DFT results

Task: estimate the r2SCAN+rVV10 result for K2HfTe2Cl in P63/mmc.
Answer: volume 30 Å³ per atom

Task: estimate the PBE0 result for LaScO3 in R3c.
Answer: volume 13 Å³ per atom
In experiments on LaScO3 (Pnma), the volume is 13.31 Å³/atom (diffraction).

Q: What does r2SCAN+U give for AlTiBO5 in P21/c (no spin)?
A: The volume is 9 Å³ per atom.

Q: What does r2SCAN meta-GGA give for SrLaNiH5 in P21/c?
A: The volume is 13 Å³ per atom.

Task: estimate the r2SCAN meta-GGA result for TmZr3 in P63/mmc.
Answer: volume 25 Å³ per atom

Q: What does r2SCANh give for Hf2ZrN4 in Fd-3m?
A: The volume is 13 Å³ per atom.

Task: estimate the r2SCAN+rVV10 result for Dy5S7 in C2/m.
Answer: volume 22 Å³ per atom

Q: What does r2SCAN+rVV10 give for Li3Ir3In2 in P-4m2?
A: The volume is 15 Å³ per atom.

Task: estimate the HSE06+D3 result for InSiTe3 in R-3.
Answer: volume 29 Å³ per atom

Task: estimate the r2SCAN meta-GGA result for Ra4Pb3Sn in Pmm2.
Answer: volume 45 Å³ per atom

Q: What does r2SCAN+D4 give for SeOClF in P21?
A: The volume is 20 Å³ per atom.

Q: What does r2SCAN meta-GGA give for Sc2WB6 in P63/mmc?
A: The volume is 9 Å³ per atom.

Task: estimate the r2SCAN+rVV10 result for GaAl3As4 in P3m1.
Answer: volume 23 Å³ per atom

Task: estimate the r2SCANh result for Re4Os2Ir in Cmcm.
Answer: volume 14 Å³ per atom

Task: estimate the r2SCAN+rVV10 result for BiV3O9 in C2/m.
Answer: volume 13 Å³ per atom

Q: What does HSE06 hybrid DFT give for CaMoO4 in I41/amd?
A: The volume is 15 Å³ per atom.
In the lab, CaMoO4 (I41/a) shows a volume of 12.99 Å³/atom (298 K, diffraction).